Al1 Fe1 Si2 [Cmcm, no. 63], +4.5% uniaxial strain along [001] by LDA -> density of states within about 0.2 eV of the Fermi level 0.390 states/eV per atom
Cd2 Ga1 Li1 S4 [I-4, no. 82] by PBEsol -> elastic constant C13 44.08 GPa, elastic constant C33 68.18 GPa, elastic constant C44 26.48 GPa, Poisson's ratio (Hill average) 0.333, longitudinal speed of sound in a polycrystal 4.438 km/s, transverse speed of sound in a polycrystal 2.219 km/s
SrRuFeO6 [P-31c], -4.5% biaxial strain in the (0001) plane by r2SCAN -> net moment 0.67 μB per atom
C10H7As3 [P-1, no. 2] by r2SCAN+rVV10 -> mean electron mass 0.86 electron masses
Cr1 Os1 Ru4 Ta6 [Immm, no. 71] by PET-OMat-S (machine-learned potential) -> energy of formation -0.30 eV per atom
N1 Sc2 Ti6 [Fm-3m, no. 225], -1.5% uniaxial strain along [001] by optB86b-vdW -> density of states within about 0.2 eV of the Fermi level 1.277 states/eV per atom
Ni1 S4 V2 [C2/m, no. 12], on the lattice of NiAl2S4 by r2SCAN (remark: doubtful) -> Poisson's ratio (Hill average) 0.225, longitudinal speed of sound in a polycrystal 5.931 km/s, transverse speed of sound in a polycrystal 3.535 km/s, elastic Debye temperature 456.5 K
Ag2 Ca1 S4 Si1 [Pmn2_1, no. 31], +3% biaxial strain in the (001) plane, other dimensions held by PBEsol -> median energy of the optical transitions 5.426 eV, energy relative to the unstrained cell 15.60 meV/atom, mean in-plane stress, positive in tension 3.591 GPa
silica (SiO2) [P2_1/c, no. 14], -2.25% biaxial strain in the (100) plane, other dimensions held by HSE06 -> calculated band gap 7.49 eV [expt.: unstrained SiO2 (phase not stated): band gap = 9.0 eV (300 K)]
Mg1 Ni4 Sb2 [R-3m, no. 166] by MS1 -> density of states within about 0.2 eV of the Fermi level 0.578 states/eV per atom
Ca1 H3 Li1 [Pm-3m, no. 221] by LDA (VWN) -> hole mass (harmonic mean over directions) 0.238 m_e
Cr1 Mn1 Pt6 [P4/mmm, no. 123], +2% biaxial strain in the (110) plane by r2SCAN-L -> net moment 0.92 μB per atom
C8H6Cl2N2 [Pca2_1, no. 29] by LDA -> mean electron mass 2.18 electron masses
As1 Cu1 Li1 Rb1 [P2_1/m, no. 11] by DSH -> calculated smallest direct gap 2.224 eV
pyrochlore calcium pyrotantalate, +1% uniaxial strain along [110], other dimensions held by PBEsol -> mean electron mass 0.70 electron masses
Pb4 S2 Se3 Sn1 [R-3m, no. 166] by HSE06 -> calculated smallest direct gap 0.615 eV
chalcopyrite copper aluminum disulfide, -0.5% biaxial strain in the (001) plane by r2SCAN -> mean electron mass 0.30 electron masses [expt.: unstrained CuAlS2 (I-42d): electron mass = 0.12 m_e (single crystal, exciton reflectivity analysis)]
phosphorus (P) [R-3m, no. 166], -1.2% uniaxial strain along [0001] by PBE0 -> calculated band gap 4.35 eV [expt.: unstrained P (orthorhombic layered black phosphorus, Cmce): band gap = 0.3 eV (electrical measurements)]
GaAsO3 [R3m] by HSE06+BSE -> refractive index at 589 nm with excitons 2.101
C3 Si1 Ta1 Ti5 [P3m1, no. 156] by r2SCAN -> volume 13.5 Å³ per atom
I1 O6 Sc1 Sn1 [P312, no. 149] by MACE-MPA-0 (machine-learned potential) -> lowest optical phonon at the zone centre (negative if imaginary) -125.1 cm⁻¹
Ga2 In2 S1 Te3 [Cmmm, no. 65] by PBEsol -> volume 27.1 Å³ per atom
Co3 Fe1 Pd1 [P-1, no. 2], P-1 order with 75% unlike pairs by PBEsol -> volume 11.5 Å³ per atom
Mg4 Pt3 Zn1 [P4/mmm, no. 123] by LDA -> density of states within about 0.2 eV of the Fermi level 0.278 states/eV per atom
B1 Ga1 N2 [P3m1, no. 156] by WC -> calculated smallest direct gap 3.314 eV
In2Al5P3As4 [R3m], at 3 GPa by HSE06 -> calculated smallest direct gap 2.027 eV
Mg2 S5 Zn3 [Imm2, no. 44], +1% uniaxial strain along [010] by HSE06 -> longest distance from S to its first shell of neighbours 2.450 Å, mean transverse strain -0.320 %
Ta2Ti2Cu3 [P3m1] by r2SCAN -> energy of formation -0.02 eV per atom
Mg2 O7 Ta2 [C2/m, no. 12] by TPSS (remark: doubtful: it includes the strain energy of another functional's geometry) -> energy of formation -2.80 eV per atom
Ca2 O6 Sc1 Ta1 [Fm-3m, no. 225] by HSE06 (remark: doubtful: two programs disagree under PBEsol) -> calculated band gap 4.76 eV
C10H12N2Se4 [P-1, no. 2] by DD-r2SCANH -> calculated band gap 4.37 eV
ε-Cu3Sn [Pmmn, no. 59] by r2SCAN -> volume 14.1 Å³ per atom [expt.: volume = 14.05 Å³/atom (diffraction)]